formula & symmetry & method & remark & volume [Å³/atom] & expt. \\
\hline
LaTa$_2$Fe$_3$ intermetallic & P4/mmm & r²SCAN+rVV10 & - & 16 & - \\
Ni$_4$Co$_2$PtMnB$_8$ & Cm & r2SCAN & - & 8 & - \\
Li2BaSrBi2 & C2/m & MS-PBEl & - & 32 & - \\
IrRhZnAl intermetallic & P$\bar{4}$3m & PBEsol & - & 13 & - \\
GaAlRu$_8$TaZr$_5$ & P2/m & PBEsol & - & 16 & - \\
orthorhombic GaAgS$_2$ & - & PET-OMAD-S (machine-learned potential) & - & 21 & GaAgS2 (I-42d): volume = 21.30 Å³/atom (diffraction) \\
SbP$_5$ & P2$_1$/m & PBEsol & - & 20 & - \\
Sr$_2$SbNO$_3$ & Cmcm & PBEsol & - & 15 & - \\
Ir4As4TeSe3 & R3 & HSE06 & - & 18 & - \\
LaNiRuGe$_2$ (lanthanum nickel ruthenium germanide) & F222 & SevenNet-0 (machine-learned potential) & - & 18 & - \\
MgGa$_2$HfO$_6$ (magnesium gallium hafnium oxide) & R3 & HSE06 & - & 10 & - \\
CuIn intermetallic & I4/m & PBEsol & - & 19 & - \\
Si8P7N & Cm & PBEsol & - & 19 & - \\
TlFeBr$_4$ (thallium iron bromide) & Pnna & SevenNet-0 (machine-learned potential) & not the ground state & 38 & volume = 33.91 Å³/atom (diffraction) \\
Cd6Se4TeS & C222 & r2SCAN & - & 29 & - \\
ZnCu$_2$SiS$_4$ & Fmm2 & HSE06 & - & 18 & ZnCu2SiS4 (Pmn21): volume = 18.26 Å³/atom (296 K, diffraction) \\
Ni$_3$Pd$_3$C$_2$ (nickel palladium carbide) & C2 & HSE06 & - & 11 & - \\
CoCu2 & I4/mmm & MEAM (force field) & - & 12 & - \\
Ti4Ir3 & R-3 & r2SCAN & - & 15 & - \\
RuCoNiAl intermetallic & I$\bar{4}$m2 & MACE-MPA-0 (machine-learned potential) & - & 12 & - \\
Hf$_4$AlP (hafnium aluminum phosphide) & I422 & r2SCAN & - & 19 & - \\
LuSc$_3$In$_2$F$_{14}$ (lutetium scandium indium fluoride) & Imm2 & PBEsol & - & 15 & - \\
Ti$_2$MoCo$_3$Si$_3$ (titanium molybdenum cobalt silicide) & Amm2 & PET-OMat-S (machine-learned potential) & - & 13 & - \\
CaMgC$_3$ (calcium magnesium carbide) & Pmn2$_1$ & r2SCAN & - & 15 & - \\